According to r2SCAN meta-GGA, LaCuGa3 (I4mm) (remark: metallic, and in good metals electrons carry most of the heat) has a carrier thermal conductivity at room temperature according to the Wiedemann–Franz law of 37 W m-1 K-1, a Pugh ratio (K/G) of 1.73, a longitudinal acoustic velocity of 4.62 km/s, a sound velocity v_T (shear mode) of 2.64 km/s, a mean sound velocity v_m of 2.94 km/s, a θ_D of 327 K and a glass limit of κ_lat of 0.77 W m-1 K-1. As measured, LaCuGa3 (I4mm) has a Debye temperature of 328 K (powder, calorimetric, heat capacity). According to r2SCAN meta-GGA, TbNiIn2 (Cmcm) (remark: metallic, and in good metals electrons carry most of the heat) has a carrier thermal conductivity at room temperature according to the Wiedemann–Franz law of 29 W m-1 K-1, a Pugh ratio (K/G) of 1.98, a longitudinal acoustic velocity of 4.08 km/s, a sound velocity v_T (shear mode) of 2.24 km/s, a mean sound velocity v_m of 2.49 km/s, a θ_D of 271 K and a glass limit of κ_lat of 0.63 W m-1 K-1. At the r2SCAN meta-GGA level, C15 CaAl2 (Fd-3m) (remark: metallic, and in good metals electrons carry most of the heat) shows a carrier thermal conductivity at room temperature according to the Wiedemann–Franz law of 73 W m-1 K-1, a Pugh ratio (K/G) of 1.34, a longitudinal acoustic velocity of 7.03 km/s, a sound velocity v_T (shear mode) of 4.30 km/s, a mean sound velocity v_m of 4.75 km/s, a θ_D of 511 K and a glass limit of κ_lat of 1.1 W m-1 K-1. According to r2SCAN meta-GGA, Lu3BC3 (Cmcm) (remark: metallic, and in good metals electrons carry most of the heat) has a carrier thermal conductivity at room temperature according to the Wiedemann–Franz law of 16 W m-1 K-1, a Pugh ratio (K/G) of 2.17, a longitudinal acoustic velocity of 4.64 km/s, a sound velocity v_T (shear mode) of 2.48 km/s, a mean sound velocity v_m of 2.77 km/s, a θ_D of 344 K and a glass limit of κ_lat of 0.93 W m-1 K-1. According to r2SCAN meta-GGA, Ti3Zn2In (P4/mmm) (remark: metallic, and in good metals electrons carry most of the heat) has a carrier thermal conductivity at room temperature according to the Wiedemann–Franz law of 21 W m-1 K-1, a Pugh ratio (K/G) of 1.63, a longitudinal acoustic velocity of 5.54 km/s, a sound velocity v_T (shear mode) of 3.22 km/s, a mean sound velocity v_m of 3.57 km/s, a θ_D of 416 K and a glass limit of κ_lat of 1.0 W m-1 K-1. According to r2SCAN meta-GGA, Ho2OsGe2 (C2/m) (remark: metallic, and in good metals electrons carry most of the heat) has a carrier thermal conductivity at room temperature according to the Wiedemann–Franz law of 4.8 W m-1 K-1, a Pugh ratio (K/G) of 1.80, a longitudinal acoustic velocity of 4.25 km/s, a sound velocity v_T (shear mode) of 2.40 km/s, a mean sound velocity v_m of 2.67 km/s, a θ_D of 292 K and a glass limit of κ_lat of 0.68 W m-1 K-1. According to r2SCAN meta-GGA, CaZn2 (P63/mmc) (remark: metallic, and in good metals electrons carry most of the heat) has a carrier thermal conductivity at room temperature according to the Wiedemann–Franz law of 31 W m-1 K-1, a Pugh ratio (K/G) of 1.63, a longitudinal acoustic velocity of 4.52 km/s, a sound velocity v_T (shear mode) of 2.63 km/s, a mean sound velocity v_m of 2.92 km/s, a θ_D of 323 K and a glass limit of κ_lat of 0.75 W m-1 K-1. At the r2SCAN meta-GGA level, Ta2GaC (R-3m) (remark: metallic, and in good metals electrons carry most of the heat) shows a carrier thermal conductivity at room temperature according to the Wiedemann–Franz law of 23 W m-1 K-1, a Pugh ratio (K/G) of 2.93, a longitudinal acoustic velocity of 4.70 km/s, a sound velocity v_T (shear mode) of 2.28 km/s, a mean sound velocity v_m of 2.56 km/s, a θ_D of 313 K and a glass limit of κ_lat of 0.87 W m-1 K-1. At the r2SCAN meta-GGA level, Y2IrGa (P21/m) (remark: metallic, and in good metals electrons carry most of the heat) shows a carrier thermal conductivity at room temperature according to the Wiedemann–Franz law of 10 W m-1 K-1, a Pugh ratio (K/G) of 4.05, a longitudinal acoustic velocity of 3.77 km/s, a sound velocity v_T (shear mode) of 1.63 km/s, a mean sound velocity v_m of 1.84 km/s, a θ_D of 194 K and a glass limit of κ_lat of 0.49 W m-1 K-1. At the r2SCAN meta-GGA level, Al8Si (I4/mmm) (remark: metallic, and in good metals electrons carry most of the heat) shows a carrier thermal conductivity at room temperature according to the Wiedemann–Franz law of 170 W m-1 K-1, a Pugh ratio (K/G) of 2.49, a longitudinal acoustic velocity of 7.06 km/s, a sound velocity v_T (shear mode) of 3.61 km/s, a mean sound velocity v_m of 4.05 km/s, a θ_D of 482 K and a glass limit of κ_lat of 1.3 W m-1 K-1. At the r2SCAN meta-GGA level, ditungsten nitride (W2N) (P63/mmc) (remark: metallic, and in good metals electrons carry most of the heat) shows a carrier thermal conductivity at room temperature according to the Wiedemann–Franz law of 33 W m-1 K-1, a Pugh ratio (K/G) of 2.66, a longitudinal acoustic velocity of 5.68 km/s, a sound velocity v_T (shear mode) of 2.84 km/s, a mean sound velocity v_m of 3.19 km/s, a θ_D of 413 K and a glass limit of κ_lat of 1.2 W m-1 K-1. At the r2SCAN meta-GGA level, FeB-type zirconium monosilicide (remark: metallic, and in good metals electrons carry most of the heat) shows a carrier thermal conductivity at room temperature according to the Wiedemann–Franz law of 37 W m-1 K-1, a Pugh ratio (K/G) of 1.50, a longitudinal acoustic velocity of 7.08 km/s, a sound velocity v_T (shear mode) of 4.21 km/s, a mean sound velocity v_m of 4.66 km/s, a θ_D of 532 K and a glass limit of κ_lat of 1.3 W m-1 K-1. According to r²SCAN+rVV10, Zr2GeSiTe2 (P-4m2) (remark: metallic, and in good metals electrons carry most of the heat) has a Wiedemann–Franz estimate of the electron thermal conductivity in r2SCAN at room temperature of 38 W m-1 K-1, a Pugh ratio (K/G) of 1.20, a longitudinal acoustic velocity of 4.08 km/s, a sound velocity v_T (shear mode) of 2.57 km/s, a mean sound velocity v_m of 2.82 km/s, a θ_D of 297 K and a glass limit of κ_lat of 0.64 W m-1 K-1. According to r2SCAN meta-GGA, SrTiPt (P4/nmm) (remark: metallic, and in good metals electrons carry most of the heat) has a carrier thermal conductivity at room temperature according to the Wiedemann–Franz law of 22 W m-1 K-1, a Pugh ratio (K/G) of 2.11, a longitudinal acoustic velocity of 3.43 km/s, a sound velocity v_T (shear mode) of 1.85 km/s, a mean sound velocity v_m of 2.06 km/s, a θ_D of 210 K and a glass limit of κ_lat of 0.46 W m-1 K-1. According to r2SCAN meta-GGA, HoPtSi (Pnma) (remark: metallic, and in good metals electrons carry most of the heat) has a carrier thermal conductivity at room temperature according to the Wiedemann–Franz law of 23 W m-1 K-1, a Pugh ratio (K/G) of 2.09, a longitudinal acoustic velocity of 4.50 km/s, a sound velocity v_T (shear mode) of 2.43 km/s, a mean sound velocity v_m of 2.71 km/s, a θ_D of 307 K and a glass limit of κ_lat of 0.75 W m-1 K-1. According to r2SCAN meta-GGA, Ag3Zn5 (Cmmm) (remark: metallic, and in good metals electrons carry most of the heat) has a carrier thermal conductivity at room temperature according to the Wiedemann–Franz law of 120 W m-1 K-1, a Pugh ratio (K/G) of 4.69, a longitudinal acoustic velocity of 3.87 km/s, a sound velocity v_T (shear mode) of 1.58 km/s, a mean sound velocity v_m of 1.79 km/s, a θ_D of 215 K and a glass limit of κ_lat of 0.64 W m-1 K-1. At the r²SCAN+rVV10 level, Sr3MgO (Pm-3m) (remark: metallic, and in good metals electrons carry most of the heat) shows a Wiedemann–Franz estimate of the electron thermal conductivity in r2SCAN at room temperature of 17 W m-1 K-1, a Pugh ratio (K/G) of 1.78, a longitudinal acoustic velocity of 4.21 km/s, a sound velocity v_T (shear mode) of 2.38 km/s, a mean sound velocity v_m of 2.65 km/s, a θ_D of 255 K and a glass limit of κ_lat of 0.52 W m-1 K-1. At the r2SCAN meta-GGA level, CaAg8Zn4 (I4/mmm) (remark: metallic, and in good metals electrons carry most of the heat) shows a carrier thermal conductivity at room temperature according to the Wiedemann–Franz law of 88 W m-1 K-1, a Pugh ratio (K/G) of 3.38, a longitudinal acoustic velocity of 3.85 km/s, a sound velocity v_T (shear mode) of 1.77 km/s, a mean sound velocity v_m of 2.00 km/s, a θ_D of 230 K and a glass limit of κ_lat of 0.61 W m-1 K-1. At the r2SCAN meta-GGA level, dititanium carbide (Ti2C) (P-3m1) (remark: metallic, and in good metals electrons carry most of the heat) shows a PBEsol Wiedemann-Franz electronic thermal conductivity κ_el at room temperature of 34 W m-1 K-1, a Pugh ratio (K/G) of 2.67, a longitudinal acoustic velocity of 6.93 km/s, a sound velocity v_T (shear mode) of 3.47 km/s, a mean sound velocity v_m of 3.89 km/s, a θ_D of 489 K and a glass limit of κ_lat of 1.4 W m-1 K-1. According to r2SCAN meta-GGA, TiTaWAl (P4mm) (remark: metallic, and in good metals electrons carry most of the heat) has a carrier thermal conductivity at room temperature according to the Wiedemann–Franz law of 15 W m-1 K-1, a Pugh ratio (K/G) of 2.27, a longitudinal acoustic velocity of 5.03 km/s, a sound velocity v_T (shear mode) of 2.65 km/s, a mean sound velocity v_m of 2.96 km/s, a θ_D of 347 K and a glass limit of κ_lat of 0.89 W m-1 K-1. According to r2SCAN meta-GGA, HfAgZn4 (P4/mmm) (remark: metallic, and in good metals electrons carry most of the heat) has a PBEsol Wiedemann-Franz electronic thermal conductivity κ_el at room temperature of 50 W m-1 K-1, a Pugh ratio (K/G) of 2.25, a longitudinal acoustic velocity of 4.23 km/s, a sound velocity v_T (shear mode) of 2.23 km/s, a mean sound velocity v_m of 2.49 km/s, a θ_D of 297 K and a glass limit of κ_lat of 0.77 W m-1 K-1. According to r2SCAN meta-GGA, pentaniobium trisilicide (Nb5Si3) (I4/mcm) (remark: metallic, and in good metals electrons carry most of the heat) has a carrier thermal conductivity at room temperature according to the Wiedemann–Franz law of 29 W m-1 K-1, a Pugh ratio (K/G) of 1.53, a longitudinal acoustic velocity of 7.37 km/s, a sound velocity v_T (shear mode) of 4.35 km/s, a mean sound velocity v_m of 4.82 km/s, a θ_D of 569 K and a glass limit of κ_lat of 1.4 W m-1 K-1. According to r2SCAN meta-GGA, Nb4Mo (I4/m) (remark: metallic, and in good metals electrons carry most of the heat) has a carrier thermal conductivity at room temperature according to the Wiedemann–Franz law of 42 W m-1 K-1, a Pugh ratio (K/G) of 5.47, a longitudinal acoustic velocity of 5.16 km/s, a sound velocity v_T (shear mode) of 1.98 km/s, a mean sound velocity v_m of 2.24 km/s, a θ_D of 257 K and a glass limit of κ_lat of 0.75 W m-1 K-1. At the r2SCAN meta-GGA level, BaMgAuGa2 (Imm2) (remark: metallic, and in good metals electrons carry most of the heat) shows a carrier thermal conductivity at room temperature according to the Wiedemann–Franz law of 24 W m-1 K-1, a Pugh ratio (K/G) of 1.93, a longitudinal acoustic velocity of 3.63 km/s, a sound velocity v_T (shear mode) of 2.01 km/s, a mean sound velocity v_m of 2.24 km/s, a θ_D of 232 K and a glass limit of κ_lat of 0.52 W m-1 K-1. According to r2SCAN meta-GGA, CaScPt2Al (I-4m2) (remark: metallic, and in good metals electrons carry most of the heat) has a carrier thermal conductivity at room temperature according to the Wiedemann–Franz law of 33 W m-1 K-1, a Pugh ratio (K/G) of 3.69, a longitudinal acoustic velocity of 4.14 km/s, a sound velocity v_T (shear mode) of 1.85 km/s, a mean sound velocity v_m of 2.08 km/s, a θ_D of 227 K and a glass limit of κ_lat of 0.58 W m-1 K-1. At the r2SCAN meta-GGA level, B2 RuAl (Pm-3m) (remark: metallic, and in good metals electrons carry most of the heat) shows a carrier thermal conductivity at room temperature according to the Wiedemann–Franz law of 110 W m-1 K-1, a Pugh ratio (K/G) of 1.91, a longitudinal acoustic velocity of 6.86 km/s, a sound velocity v_T (shear mode) of 3.81 km/s, a mean sound velocity v_m of 4.24 km/s, a θ_D of 533 K and a glass limit of κ_lat of 1.4 W m-1 K-1. At the r2SCAN meta-GGA level, Sc2AsS (P63/mmc) (remark: metallic, and in good metals electrons carry most of the heat) shows a carrier thermal conductivity at room temperature according to the Wiedemann–Franz law of 30 W m-1 K-1, a Pugh ratio (K/G) of 1.51, a longitudinal acoustic velocity of 6.54 km/s, a sound velocity v_T (shear mode) of 3.87 km/s, a mean sound velocity v_m of 4.29 km/s, a θ_D of 475 K and a glass limit of κ_lat of 1.1 W m-1 K-1. According to r²SCAN+rVV10, As3Se2 (R-3m) (remark: metallic, and in good metals electrons carry most of the heat) has a Wiedemann–Franz estimate of the electron thermal conductivity in r2SCAN at room temperature of 11 W m-1 K-1, a Pugh ratio (K/G) of 2.46, a longitudinal acoustic velocity of 3.37 km/s, a sound velocity v_T (shear mode) of 1.73 km/s, a mean sound velocity v_m of 1.94 km/s, a θ_D of 205 K and a glass limit of κ_lat of 0.48 W m-1 K-1. At the r²SCAN+rVV10 level, TaSe (R-3m) (remark: metallic, and in good metals electrons carry most of the heat) shows a PBEsol Wiedemann-Franz electronic thermal conductivity κ_el at room temperature of 8.0 W m-1 K-1, a Pugh ratio (K/G) of 2.23, a longitudinal acoustic velocity of 3.05 km/s, a sound velocity v_T (shear mode) of 1.62 km/s, a mean sound velocity v_m of 1.81 km/s, a θ_D of 195 K and a glass limit of κ_lat of 0.46 W m-1 K-1. At the r2SCAN meta-GGA level, V4ZnGeC2 (P-6m2) (remark: metallic, and in good metals electrons carry most of the heat) shows a carrier thermal conductivity at room temperature according to the Wiedemann–Franz law of 13 W m-1 K-1, a Pugh ratio (K/G) of 1.60, a longitudinal acoustic velocity of 7.18 km/s, a sound velocity v_T (shear mode) of 4.19 km/s, a mean sound velocity v_m of 4.64 km/s, a θ_D of 607 K and a glass limit of κ_lat of 1.7 W m-1 K-1. According to r2SCAN meta-GGA, ordered Sr0.25Ca0.75Si (Pmm2) (remark: metallic, and in good metals electrons carry most of the heat) has a carrier thermal conductivity at room temperature according to the Wiedemann–Franz law of 16 W m-1 K-1, a Pugh ratio (K/G) of 1.39, a longitudinal acoustic velocity of 6.23 km/s, a sound velocity v_T (shear mode) of 3.78 km/s, a mean sound velocity v_m of 4.17 km/s, a θ_D of 427 K and a glass limit of κ_lat of 0.90 W m-1 K-1. At the r2SCAN meta-GGA level, La4Ni5Cu2 (P2/m) (remark: metallic, and in good metals electrons carry most of the heat) shows a carrier thermal conductivity at room temperature according to the Wiedemann–Franz law of 15 W m-1 K-1, a Pugh ratio (K/G) of 3.18, a longitudinal acoustic velocity of 3.67 km/s, a sound velocity v_T (shear mode) of 1.73 km/s, a mean sound velocity v_m of 1.95 km/s, a θ_D of 214 K and a glass limit of κ_lat of 0.54 W m-1 K-1.